First-principles data

| formula | space group | case | method | remark | result | experiment |
|---|---|---|---|---|---|---|
| Li2PO2N | Cmc21 | - | r2SCAN meta-GGA | - | ion-clamped dielectric constant (r²SCAN) 2.85 | - |
| BaAuBi | F-43m | - | GGA-PBE | - | cell volume per atom 34.3 Å^3/atom | BaAuBi (P63/mmc): volume 31.84 Å³/atom (diffraction) |
| NbSe2Cl2 | C2/m | - | HSE06+D3 | - | cell volume per atom 22.0 Å^3/atom | NbSe2Cl2 (P-1): volume 23.68 Å³/atom (diffraction) |
| Sc2CCl2 | R-3m | - | optB86b-vdW | - | net magnetization 0.00 μB/atom | - |
| W | Im-3m | (110) surface | GGA-PBE | - | E_surf 3.26 J/m² | W (bcc, Im-3m): mean surface energy 2.8 J/m² |
| RhSnTe2 | R-3m | - | BEEF-vdW | - | enthalpy of formation -0.16 eV per atom | - |
| CsOsSn4(001) surface | I4/mcm | another termination | GGA-PBE | - | E_surf 0.27 J/m² | - |
| Sr–O center in Al6Ga30N36 | - | - | VASP (PBE+U) | - | defect level position above E_v 0.6259 eV; log₁₀ of the hole capture coefficient C_p -6.59 cm³/s; DLTS peak temp. 290 K; PL energy 2.47 eV | - |
| 3C-SiC, doped with 10^17 cm⁻³ Ga, grown at 2000 °C with anion share 1 | - | - | VASP (PBEsol) | - | log10 of the hole concentration in cm⁻³ 16.95; log10 of the number of compensating elementary charges per cm³ 15.27; thermodynamic supersaturation -1.08 eV | - |
| YRu2Ge2 | I4/mmm | (001) surface, another cut | r2SCAN+rVV10 | - | E_surf 1.61 J/m² | - |
| TiV2B6 | P6/mmm | - | r2SCAN meta-GGA | - | net magnetization 0.00 μB/atom | - |
| LaAu(100) surface | Pm-3m | - | GGA-PBE | perhaps lowered by a distortion | E_surf 0.94 J/m² | - |
| Na3O(N3) | I4/mcm | ion: Na, by: vacancy | the learned potential PET-MAD (on structures that it relaxed and DFT didn't) | - | sodium vacancy migration energy E_m (machine-learning interatomic potential) 0.43 eV; MLIP migration energy for three-dimensional vacancy-mediated Na diffusion 0.73 eV | - |
| YbPt2Pb | Pmma | - | r2SCAN+rVV10 | the magnetic order is undecided | net magnetization 0.00 μB/atom | - |
| LaMgSn | Pnma | - | r2SCAN meta-GGA | - | crystal density 5.50 g/cm^3; energy above the lowest-energy combination of other phases 7 meV per atom; energy of cohesion 3.67 eV per atom | - |
| PtAl3 | Pnma | - | r2SCAN meta-GGA | - | net magnetization 0.00 μB/atom | - |
| MgW2S7 | C2 | - | r2SCAN+rVV10 | - | net magnetization 0.00 μB/atom | - |
| alpha-AlO(OH) | - | - | HSE06 hybrid DFT | - | calculated smallest valence-to-conduction band separation at the same k-point 7.63 eV | - |
| Cs2Mg(CO3)2(0001) surface | R-3m | - | HSE06, with the vacuum from r2SCAN+rVV10 | - | HSE06 ionisation potential (IP) 3.84 eV; hybrid-functional (HSE06) electron affinity at the most stable facet -2.17 eV | - |
| hexagonal NiSb(20-21) surface | - | non-spin-polarized | GGA-PBE | - | E_surf 0.74 J/m² | - |
| CsPd3Bi2(001) surface | I4mm | - | r2SCAN+rVV10 | - | E_surf 0.35 J/m² | - |
| CsCu4Au4 | P4/mmm | - | GGA-PBE | - | net magnetization 0.00 μB/atom | - |
| Y8Sb7 | Fm-3m | - | r2SCAN meta-GGA | - | net magnetization 0.00 μB/atom | - |
| Sr2BiF | P4/mmm | - | r2SCAN+rVV10 | - | cell volume per atom 30.1 Å^3/atom | - |